When a (110) slab of RuGe (space group Pm-3m) (8.6 Å slab) is calculated with GGA-PBEsol (remark: doubtful: it includes the strain energy of another functional's geometry), the surface energy is 1.64 J/m². We ran SevenNet-l3i5 (machine-learned potential) on Ba<sub>3</sub>TiNb<sub>2</sub>O<sub>9</sub> (space group P-3m1) and found that its bulk modulus is 154 GPa. We ran LDA on a (110) slab of LiRh<sub>2</sub>As (space group Fm-3m) (6.2 Å slab) and found that its work function is 4.17 eV. We ran r²SCAN on Lu2Zn17 (space group R-3m) and found that its density of states within about 0.4 eV of the Fermi level is 0.212 states/eV per atom. When zinc-blende Si<sub>0.5</sub>Ge<sub>0.5</sub> is calculated with r²SCAN, the longitudinal speed of sound in a polycrystal is 6.572 km/s, the transverse speed of sound in a polycrystal is 4.035 km/s and the elastic Debye temperature is 478.1 K. We ran PBEsol+D3 on a Mg substitutional on Al in InGa<sub>2</sub>AlO<sub>6</sub> (space group R3) (sublattice concentration 1/4) (remark: doubtful: it includes the strain energy of another functional's geometry) and found that its substitution energy is 3.00 eV. When Ga substituting for Al (next to 1 As and 3 P) in Al2PAs (space group Cm) (under -3.6% of biaxial strain in the (11-20) plane ({110} on the underlying cubic axes), 1 in 18) is calculated with LDA (remark: doubtful: it includes the strain energy of another functional's geometry), the substitution energy is 0.42 eV. When a (001) slab of platinum disulfide (space group Pnnm) (9.2 Å slab) is calculated with SevenNet-0 (machine-learned potential), the surface energy is 0.21 J/m². We ran GGA-PBEsol on a Fe substitutional on Rh (site 2 of 3) in Ru<sub>7</sub>Rh<sub>3</sub> (space group P3m1) (doped with 16.7% iron) (remark: doubtful) and found that its net spin moment of the cell is 1.604 μB and its largest spin moment on one atom is 1.925 μB. We ran RPBE on a (001) slab of fcc ytterbium (space group Fm-3m) (10.7 Å slab) and found that its work function is 2.10 eV. Measurements on Yb (Fm-3m) find a work function of 2.6 eV. We ran GGA-PBEsol on a (100) slab of SnGeSiN<sub>4</sub> (space group P2<sub>1</sub>/m) (14.2 Å slab) and found that its surface energy is 1.90 J/m². When a Ge substitutional on Bi in a sheet of SnBiSbSe<sub>4</sub> (sublattice concentration 1/4) is calculated with r²SCAN, the substitution energy is 0.89 eV. We ran GGA-PBE on InGa<sub>2</sub>AlP<sub>4</sub> (space group Aem2) and found that its density is 3.804 g/cm³, its mean distance to the nearest neighbour is 2.407 Å, its lattice constant a is 7.948 Å, its lattice constant b is 7.949 Å, its lattice constant c is 11.20 Å and its mean distance from Ga to its 4 nearest neighbours is 2.392 Å. When a (110) slab of AuIn<sub>4</sub> (space group Ccce) (8.3 Å slab) is calculated with GGA-PBEsol, the mean distance to the nearest neighbour is 2.769 Å, the distance between the film's outermost nuclei is 7.189 Å and the shortest distance between two atoms is 2.745 Å. When Ge substituting for Si (6-fold site) in SnSi3O8 (space group Immm) (1 in 12) is calculated with GGA-PBE, the lattice constant a is 5.713 Å, the lattice constant b is 6.145 Å, the lattice constant c is 6.347 Å, the mean distance from the doped site to its 6 nearest neighbours is 1.914 Å and the change in volume per atom is 1.185 %. We ran GGA-PBEsol on a (100) slab of CoNiGeSi (space group P2<sub>1</sub>) (9.2 Å slab) and found that its density of states within about 0.2 eV of the Fermi level is 0.625 states/eV per atom.